DFT results

F6FeRb (R-3m) / r²SCAN / magnetic moment per atom 0.4 Bohr magnetons per atom
cubic perovskite FeO3Sr (Pm-3m), +4.5% uniaxial strain along [001] / HSE06 / magnetic moment per atom 0.8 Bohr magnetons per atom; vs experiment: unstrained FeO3Sr (Pm-3m): saturation moment per atom = 0.7 μB (in a saturating field, 4 K, pulsed-field magnetization along [111])
B2CoFe (Imm2), on the lattice of FeRuB2 / PBEsol / magnetic moment per atom 0.1 Bohr magnetons per atom
Pt4Ni6LiAu (I4/mmm) / vdW-DF / magnetic moment per atom 0.4 Bohr magnetons per atom
Fe5Ni (P4/mmm), +3% uniaxial strain along [001], other dimensions held / SCAN+rVV10 (remark: not the ground state) / magnetic moment per atom 2.4 Bohr magnetons per atom
MnRhPtAu (Pmmm) / AM05 / magnetic moment per atom 0.0 Bohr magnetons per atom
BeMn4Se2Te3 (Cm) / r²SCAN (remark: not the ground state) / magnetic moment per atom 2.0 Bohr magnetons per atom
CSiSnTi (R3m) / TM / magnetic moment per atom 0.1 Bohr magnetons per atom
As2BaCrNi (I-4m2), +3.6% biaxial strain in the (100) plane / LDA / magnetic moment per atom 0.4 Bohr magnetons per atom
Fe2NNiZn (P4/mmm) / HSE06 / magnetic moment per atom 1.1 Bohr magnetons per atom
Sr2IrRuFe2Ge4 (C222) / r²SCAN / magnetic moment per atom 0.5 Bohr magnetons per atom
V2MoS5Te (P3m1), on the lattice of W2MoS5Te / HSE06+D3(BJ) / magnetic moment per atom 0.2 Bohr magnetons per atom
Pd6Sc4TiV (C2/m) / PBEsol+SOC / magnetic moment per atom 0.3 Bohr magnetons per atom
CrFeMn2Ta2 (C2/m) / vdW-DF-cx / magnetic moment per atom 0.5 Bohr magnetons per atom
B2 CoSi, +0.5% uniaxial strain along [001] / HSE12s / magnetic moment per atom 0.5 Bohr magnetons per atom
FeNi3 (I4/mmm) / PBEsol / magnetic moment per atom 1.1 Bohr magnetons per atom; vs experiment: Fe0.25Ni0.75 (Pm-3m): saturation moment per atom = 1.22 μB (single crystal, 300 K, atomically ordered, volume magnetization)